NbWAl10 (P312), +1% biaxial strain in the (0001) plane by r2SCAN (remark: doubtful) -> near-Fermi-level density of states (DOS, window half-width ≈ 0.4 eV) 0.272 states/eV per atom
CrTe₄V (Imma), at p = 2 GPa by r2SCAN -> magnetization M 0.7 μB per atom
ordered Ge₀.₁₂₅Si₀.₈₇₅ (Cmm2), at p = 1.5 GPa by Tersoff (force field) -> V/N 21 Å^3/atom
CGeTi₂ MAX phase (P6₃/mmc), ε_[0001] = +2%, uniaxial by PBEsol -> E_strain 3.443 meV per atom, applied uniaxial stress (σ > 0 for tension) 4.894 GPa
ordered Si₂.₅Ge₀.₅N₄ (Pm), ε_[100] = -0.75%, uniaxial by PET-MAD-S 1.6 (machine-learned potential) -> V/N 11 Å^3/atom
shandite-type Ni₃Pb₂Se₂ (R3̄m), (101̄0)-plane biaxial strain: +1.5% by PBEsol -> near-Fermi-level density of states (DOS, window half-width ≈ 0.2 eV) 0.551 states/eV per atom, E_strain 2.246 meV per atom, mean biaxial stress (tension positive) 1.340 GPa
hexagonal La2O2S (P-3m1) by MACE-MPA-0 (machine-learned potential) -> V/N 20 Å^3/atom; vs measured: volume 19.70 Å³/atom (diffraction)
GaSe (gallium selenide), 2D sheet by r²SCAN+SOC -> directionally averaged hole effective mass (harmonic mean) 3.233 m_0
perovskite-type BRh₃Y by PET-OMat-S (machine-learned potential) -> V/N 15 Å^3/atom; vs measured: volume 14.44 Å³/atom (diffraction)
CrCsF₆K (F4̄3m) by PBE -> V/N 20 Å^3/atom
WMo2N3 (C2/m), +2% biaxial strain in the (001) plane by PBEsol -> distance from W to its farthest first-shell neighbor 2.176 angstrom, strain along the (001) plane normal -1.171 %
BaO₆SnSrZr (F4̄3m), biaxially strained by +2.4% in the (001) plane, cell otherwise fixed by HSE06@PBE -> calculated electronic band gap 5.6 eV
COZr₂ (P6₃/mmc) by r2SCAN -> V/N 13 Å^3/atom
C₄NbTiW₂ (Pmm2) by PBE -> near-Fermi-level density of states (DOS, window half-width ≈ 0.2 eV) 0.604 states/eV per atom
MoS₄V (P6̄m2), biaxially strained by +1.5% in the (0001) plane, cell otherwise fixed by LDA (VWN) -> magnetization M 0.0 μB per atom
delta-WN (P-6m2), at 8 GPa by PBE -> lowest zone-center optical phonon frequency (negative if imaginary) 473.9 cm-1
MnNiP (P6̄2m), biaxially strained by +1.6% in the (112̄0) plane, cell otherwise fixed by PBEsol -> near-Fermi-level density of states (DOS, window half-width ≈ 0.2 eV) 0.617 states/eV per atom, spin polarization ratio near the Fermi energy -59.68 %, maximum spin magnetic moment on a single atom 2.371 Bohr magnetons, E_strain 7.545 meV per atom, mean biaxial stress (tension positive) 6.847 GPa
1T-hafnium disulfide by rev-vdW-DF2 -> V/N 22 Å^3/atom
TiSiO₄ (titanium orthosilicate) (Pmn2₁) by rigid-ion Morse (force field) (remark: without LO-TO splitting) -> highest phonon wavenumber at q = 0 (without LO–TO splitting) 956 cm-1
Ge3Si3N8 (R3) by PET-OMAD-S (machine-learned potential) -> lowest zone-center optical phonon frequency (negative if imaginary) 166.5 cm-1
CaGa₂Se₄ (calcium selenogallate) (I4̄) by PET-OMAD-S (machine-learned potential) -> lowest zone-center optical phonon frequency (negative if imaginary) 72.50 cm-1
BiLi₂NbO₆ (R3̄) by PET-OMat-S (machine-learned potential) -> compression modulus 120 GPa
Ag₂FI (R3̄m) by PET-MAD-S 1.6 (machine-learned potential) (remark: doubtful: it relaxed to a cell whose proportions differ from the given one's by over 8%; without LO-TO splitting) -> highest phonon wavenumber at q = 0 (without LO–TO splitting) 155 cm-1
O₂PbSn (P4/nmm), (001)-plane biaxial strain: -0.8% by PBE+D3(BJ) -> lowest zone-center optical phonon frequency (negative if imaginary) 39.41 cm-1
CrS₂Se₂Ta (P3m1) by rev-vdW-DF2 -> ΔEf -0.8 eV atom⁻¹
Ni₂Ru₃ (P3̄m1) by MACE-MPA-0 (machine-learned potential) -> V/N 14 Å^3/atom
BInP₂ (P4̄m2) by SevenNet-0 (machine-learned potential) -> V/N 18 Å^3/atom
AgCuNi₄Sn₂ (P4/mmm), ε_[100] = +0.5%, uniaxial by PBEsol -> c lattice constant 6.240 angstrom, mass per unit volume 9.914 g/cm³, average nearest-neighbor distance 2.574 angstrom, shortest Ag nearest-neighbour distance 2.650 angstrom, distance from Ag to its farthest first-shell neighbor 3.120 angstrom, strain averaged over the two transverse directions -0.245 %
Cd₂Mg₃Se₂Te₃ (Cm) by r2SCAN -> electron band mass 0.18 m_0
Mg₂O₆SiTi (R3) by rigid-ion Morse (force field) -> compression modulus 177 GPa
AsGaIn₂P₂ (P3m1) by PBEsol -> V/N 25 Å^3/atom
KI, sheet, on the lattice of TlI by PBE -> calculated lowest direct band-gap energy E_dir 4.042 eV